Calculated properties

compound  space group  case  theory  formation energy per atom [eV/atom]  experiment
La₂PtSi₂  C2/m  -  r2SCAN  -1.06  -
InN₂Pr  Pna2₁  -  r2SCAN  -0.74  -
K2S2O7  C2/c  -  r²SCAN+rVV10  -1.86  formation enthalpy -1984.5 kJ/mol (monoclinic, 298 K)
calcium hafnium oxide  Imma  -  r²SCANh  -3.65  CaHfO3 (Pnma): formation enthalpy -425.1 kcal/mol (298 K)
Mn₄P₂S  I4̄m2  -  r²SCAN+rVV10  -0.67  -
ScZrCuZn  F-43m  -  PBE  -0.23  -
As₂BeK₄  R3̄m  -  r2SCAN  -0.56  -
KO₈S₂V  R3̄  -  r²SCAN+U  -1.98  -
B₂LaNi₂  I4/mmm  -  PBE  -0.36  -
BNdRe₂Si₂  P4/mmm  -  r2SCAN  -0.53  -
H₂Mn₂O₆S  C2/c  -  r²SCAN+U+rVV10  -1.69  -
half-Heusler BiLuPd  -  -  r2SCAN  -0.96  -
discandium carbide  P3̄m1  -  r2SCAN  -0.52  -
CaF₆NaY  P312  -  r2SCAN  -3.98  -
YbMn2Sb2  P-3m1  -  r2SCAN  -0.63  -
MnO₄Ru  I4₁md  -  r2SCAN  -1.60  -
TiMo2H6  Immm  -  r2SCAN  -0.14  -
BrCl₂MgTl  P4/mbm  -  r²SCAN+rVV10  -1.69  -
copper(I) orthovanadate  C2/c  -  r2SCAN  -1.36  -
ClIOSn₂  Cmme  -  r²SCAN+rVV10  -1.04  -
B₂Ir₃Yb  P6/mmm  -  r2SCAN  -0.69  -
Ca₂GePt₂  C2/c  -  r2SCAN  -1.03  -
CrLaO₄Sr  I4mm  -  r²SCAN+U  -3.18  -
AsCe₂O₂  P6₃/mmc  -  r2SCAN  -2.94  -
CaCoF₆Li  P3̄1c  spin-restricted  r2SCAN  -3.02  -
AgCs₂F₄  Cmce  -  r²SCAN+rVV10  -2.37  -
AuMgSr  Pnma  -  PBE  -0.62  -
Cs₂F₆MnPd  Fm3̄m  -  r²SCAN+U  -2.59  -
Au₆Cs₂LiSc  Fm3̄m  -  r²SCAN+rVV10  -0.14  -
roquesite (copper indium disulfide)  -  -  r2SCAN  -0.64  formation enthalpy -221.7 kJ/mol
GdO₆ScW  P2/c  -  r²SCAN+U  -3.24  -
NaAcSe2  P63mc  -  r²SCAN+rVV10  -1.96  -